Computed values

According to mBEEF, MgCsP (#129) has a mean atomic volume of 30 Å³ per atom.
At the r2SCAN meta-GGA level, SnZn5SeTe5 (Cm) shows a direction-averaged hole mass mh (harmonic mean) of 0.502 m_0.
At the rSCAN level, GaS (gallium(II) sulfide) (#166) (external pressure of 4 GPa) shows a computed energy gap of 1.6 eV. As measured, GaS (3-layer polytype, R-3m) has a band gap of 2.55 eV (film, room-temperature photoluminescence).
At the r2SCAN+D3(BJ) level, Mo₂NbTiS₈ (#187) (same cell size and shape as ZrNbMo₂S₈) shows a computed energy gap of 0.0 eV.